Task: estimate the r2SCAN+rVV10 result for Ti<sub>2</sub>CF<sub>2</sub> (space group R-3m).
Answer: barrier to sliding 3.26 meV/Å² and barrier to sliding, at the harder gap if there are two 3.26 meV/Å²

Q: What does PBEsol give for ThY<sub>3</sub>Ge<sub>3</sub> (space group R3c) (compare: mixture)?
A: The volume in PBEsol is 24.43 Å³ per atom and the formation energy in PBEsol is -0.851 eV per atom.

Task: estimate the a fit to the RPA's screening (on r2SCAN's bands) result for Cd2I3 (space group P-3m1).
Answer: inverse range of the screening 1.17 Å⁻¹

Task: estimate the r²SCAN result for CoCdO<sub>3</sub> (space group Pnma).
Answer: energy of formation -1.05 eV/atom

Task: estimate the r²SCAN result for Li<sub>8</sub>GeO<sub>6</sub> (space group P6<sub>3</sub>cm).
Answer: energy of formation -2.08 eV/atom

Task: estimate the r2SCAN+rVV10 result for TlSbO3 (space group Fd-3m).
Answer: net moment 0.00 μB/atom

Task: estimate the r²SCAN result for Ga<sub>2</sub>Nd<sub>2</sub>SrO<sub>7</sub> (space group Cc).
Answer: bulk modulus 154 GPa

Task: estimate the r²SCAN result for TaTiGeSi<sub>3</sub> (space group C2).
Answer: density 7.30 g/cm³, energy above competing phases 69 meV/atom, cohesive energy 5.51 eV/atom and states at Fermi level 0.22 per eV per atom

Q: What does the study of doping limits (r2SCAN, against HSE06's band edges) give for Sb<sub>2</sub>O<sub>8</sub>S (space group P-1)?
A: The p-type doping limit above the valence-band top is 0.94 eV and the n-type doping limit below the conduction-band bottom is -0.04 eV.

Task: estimate the RPBE against the same structure relaxed again result for α-TiO (space group C2/m) (compare: structure).
Answer: energy in RPBE above the lower structure in its try's report 29 meV per atom

Q: What does r2SCAN+U give for FeNi<sub>11</sub>Ca<sub>4</sub>O<sub>16</sub> (space group R-3m)?
A: The energy of formation is -1.70 eV/atom.

Q: What does r²SCAN give for SnB2O4 (space group Pbcn)?
A: The shear modulus is 33 GPa and the Young's modulus is 82 GPa.

Q: What does r2SCAN+rVV10 give for hexagonal Bi<sub>2</sub>Ge<sub>2</sub>Te<sub>5</sub>?
A: The bulk modulus is 35 GPa.

Q: What does r2SCAN+rVV10 give for tetragonal CsN3 (space group I4/mcm)?
A: The density is 3.46 g/cm³, the energy above competing phases is -17 meV/atom and the cohesive energy is 4.04 eV/atom.
In the lab, CsN3 (I4/mcm) shows a density of 3.5 g/cm³ (approximate).

Task: estimate the r2SCAN+rVV10 result for the (100) facet of GeTa<sub>4</sub>Te<sub>4</sub> (space group Ibam).
Answer: surface energy 0.18 J/m2

Task: estimate the r²SCAN result for NaSbTe<sub>3</sub>O<sub>12</sub>·H<sub>2</sub>O (space group P1).
Answer: net moment 0.00 μB/atom

Task: estimate the a learned potential, on slabs that it relaxed and DFT didn't result for Zr<sub>15</sub>O<sub>8</sub> (space group P31m).
Answer: mean surface energy of the equilibrium shape, from slabs that a learned potential relaxed and DFT didn't 1.13 J/m², share of the equilibrium shape on its main form of face, from slabs that a learned potential relaxed and DFT didn't 60 %, flatness of the equilibrium shape, from slabs that a learned potential relaxed and DFT didn't 3.09, elongation of the equilibrium shape, from slabs that a learned potential relaxed and DFT didn't 1 and sphericity of the equilibrium shape, from slabs that a learned potential relaxed and DFT didn't 0.74

Task: estimate the PBEsol result for the (113) facet of Fe<sub>4</sub>ZrHfSi<sub>2</sub> (space group P4/mmm) (non-spin-polarized).
Answer: surface energy 2.66 J/m2

Q: What does HSEsol give for Zn<sub>6</sub>HgO<sub>7</sub> (space group R3)?
A: The theoretical least direct gap is 1.56 eV, the density is 6.86 g/cm³ and the energy above competing phases is 44 meV/atom.

Q: What does r²SCAN give for the (001) facet of Pd<sub>5</sub>NiTi<sub>2</sub> (space group Cmcm) (non-spin-polarized)?
A: The surface energy is 1.77 J/m2.

Q: What does r²SCAN give for Be<sub>6</sub>Mn<sub>2</sub>Si (space group P-3m1)?
A: The bulk modulus is 137 GPa.

Task: estimate the r²SCAN result for Hf3N4 (space group C2/m).
Answer: volume 13.1 Å³/atom
In the lab, Hf3N4 (I-43d) shows a volume of 10.75 Å³/atom (diffraction).

Task: estimate the r²SCAN result for AlTaHf<sub>2</sub>C<sub>2</sub> (space group P6<sub>3</sub>/mmc).
Answer: net moment 0.00 μB/atom

Q: What does r²SCAN give for Th<sub>5</sub>La<sub>7</sub>Cs<sub>4</sub>Ge<sub>10</sub>Se<sub>14</sub> (space group P1)?
A: The bulk modulus is 35 GPa.